Computed values

Calculations on Na2TaNbO6 (Fm-3m) with MACE-MPA-0 (machine-learned potential) yield an incompressibility of 183 GPa.

Calculations on HfTiTa2Nb2C6 (P3m1) (+1.2% uniaxial strain along [0001]) with DFT (PBEsol) yield a unit-cell parameter a of 3.138 angstrom, a cell length c of 15.57 angstrom, a ρ of 10.58 g/cm³, a mean nearest-neighbour (NN) spacing of 2.218 angstrom, a distance from niobium to the closest atom in its first coordination shell of 2.228 angstrom and a longest Nb–neighbour distance in the first coordination sphere of 2.237 angstrom.

With DFT (PBE), we obtain for La2Mn5C4 (Fmmm) a largest local magnetic moment (spin contribution) of 1.840 Bohr magnetons.

With DFT (PBE), we obtain for Li2Au3Cl6 (C2/m) an atomic volume of 25 A^3/atom.

Calculations on a free-standing 2D crystal of tin monoxide (SnO) (uniaxially strained in-plane by +4%, normal to a shortest lattice vector, remaining dimensions unchanged) with DFT (PBEsol) yield a computed band gap of 2.5 eV.

Calculations on HfZrNb2O8 (C222) with DFT (r2SCAN) yield a heat of formation of -3.1 eV/atom.

With DFT (PBEsol), we obtain for SnWO5 (Pmc21) ((100) biaxial strain, ε∥ = +3%, ε⊥ = 0) (remark: doubtful) a distance from oxygen to the closest atom in its first coordination shell of 1.744 angstrom.

Calculations on TiSiN2O (Cc) (+2.4% (010) biaxial strain) with MACE-MPA-0 (machine-learned potential) yield a strain energy Es of -5.093 meV atom⁻¹ and a mean biaxial stress (tension positive) of 3.938 GPa.

Calculations on CdZnV2O7 (C2) (+2.25% (001) biaxial strain) with HSE03 yield a computed band gap of 3.5 eV.

Calculations on Cs2LiBiBr6 (Fm-3m) with PBE+D3 (remark: doubtful) yield a hole effective mass mh* harmonically averaged over directions of 1.170 mₑ.

Calculations on ZrFeC4 (I4/mmm) with DFT (PBE) yield a largest local magnetic moment (spin contribution) of 0.600 Bohr magnetons.

Calculations on TiSnSe4 (P3m1) (-1% biaxial strain in the (0001) plane) with PET-MAD-S 1.6+D3(BJ) (machine-learned potential) yield an atomic volume of 24 A^3/atom.

With DFT (PBEsol), we obtain for Sr2MnSnO6 (I4/m) an electron effective mass m* of 0.89 mₑ.

Calculations on a free-standing 2D crystal of Pb2SSe with DFT (PBE) (remark: doubtful) yield an E_vac − E_CBM of 3.0 eV.

As measured, unstrained K2SiF6 (Fm-3m) has a volume of 14.99 Å³/atom (diffraction). Calculations on cubic potassium hexafluorosilicate (Fm-3m) (under uniaxial strain of +0.8% in the [001] direction) with PET-OMat-S (machine-learned potential) yield an atomic volume of 16 A^3/atom.

Calculations on a free-standing 2D crystal of platinum diselenide (PtSe2) (+1.5% equibiaxial in-plane strain) with DFT (PBEsol) yield an ionization potential of 5.7 eV.

Calculations on CdZnSe2 (P-4m2) with PET-OMAD-S+D3(BJ) (machine-learned potential) yield an energy per atom referenced to the Pmc21 structure of 2.29 meV atom⁻¹.

Calculations on Ag5InAsO6 (P312) with SevenNet-0 (machine-learned potential) (remark: without LO-TO splitting) yield a highest Γ-point phonon frequency of 541 cm^-1.

Calculations on Mo2CrN3 (P-3m1) (pressurized to 1.5 GPa) with DFT (PBE) yield a density of electronic states g(E) within roughly 0.2 eV on either side of the Fermi level of 0.613 states/eV per atom, an electron spin polarization in an energy window around EF of 31.73 % and a largest local magnetic moment (spin contribution) of 2.365 Bohr magnetons.

With DFT (r2SCAN), we obtain for InAuO (Cmme) (remark: doubtful) a density of electronic states g(E) within roughly 0.2 eV on either side of the Fermi level of 0.057 states/eV per atom.

When Nb2O5 (α) is measured, the electron mass is 4 m_e (oxygen-deficient, n-type, Seebeck effect). With DFT (PBEsol), we obtain for niobium pentoxide (Nb2O5) (Pbam) (+1% strain along [010], no Poisson relaxation) (remark: doubtful: two programs disagree under PBEsol) an electron effective mass m* of 1.01 mₑ.

Calculations on TiPdNi2Si4 (Pm) (-3% biaxial strain in the (001) plane) with DFT (LDA) yield an out-of-plane strain normal to (001) of 3.897 %.

With HSE06@PBE, we obtain for Ba3CdF8 (Pm) (under uniaxial strain of -1.2% in the [100] direction) a computed minimum direct energy gap of 7.049 eV.

With DFT (LDA), we obtain for a sheet of TiSSe (on the lattice of ZrSSe) a computed minimum direct energy gap of 0.402 eV.

With DFT (PBE), we obtain for Mg2STe (P3m1) a unit-cell parameter a of 4.316 angstrom, a cell length c of 7.018 angstrom, a ρ of 3.055 g/cm³, a mean nearest-neighbour (NN) spacing of 2.554 angstrom, a distance from tellurium to the closest atom in its first coordination shell of 2.737 angstrom and a longest Te–neighbour distance in the first coordination sphere of 2.823 angstrom.

With DFT (PBEsol), we obtain for cadmoselite (cadmium selenide) ((0001) biaxial strain, ε∥ = +1.6%, ε⊥ = 0) a mean nearest-neighbour (NN) spacing of 2.665 angstrom, a distance from selenium to the closest atom in its first coordination shell of 2.665 angstrom and a longest Se–neighbour distance in the first coordination sphere of 2.666 angstrom.

With EAM (force field), we obtain for NiCu3 (Fm-3m) a lowest q = 0 optical phonon frequency ν_opt (minus sign if imaginary) of 177.8 cm^-1.

With LAK, we obtain for vacancy-ordered double perovskite Rb2WCl6 (Fm-3m) a density of electronic states g(E) within roughly 0.2 eV on either side of the Fermi level of 1.210 states/eV per atom.

In experiments on SnSSe (alloy, P-3m1), the band gap is 1.59 eV (nanostructure, diffuse reflectance). Calculations on Janus SnSSe (P3m1) (under uniaxial strain of +1.2% in the [11-20] direction) with hybrid DFT (HSE06) yield a computed band gap of 1.3 eV.

With DFT (PBE), we obtain for ScBi2FeO6 (R3) (+0.5% (0001) biaxial strain) a largest local magnetic moment (spin contribution) of 3.927 Bohr magnetons, a strain energy Es of 0.466 meV atom⁻¹ and a mean biaxial stress (tension positive) of 1.318 GPa.

With DFT (PBEsol), we obtain for HfTa (Cmmm) (shear strain of +1.5% between the [001] and [010] directions) a density of electronic states g(E) within roughly 0.2 eV on either side of the Fermi level of 1.692 states/eV per atom and an average Fermi velocity of 4.027 10⁵ m/s.

Calculations on Ti12Cd2TlSn (P-6m2) with DFT (PBE) yield a computed band gap of 0.0 eV.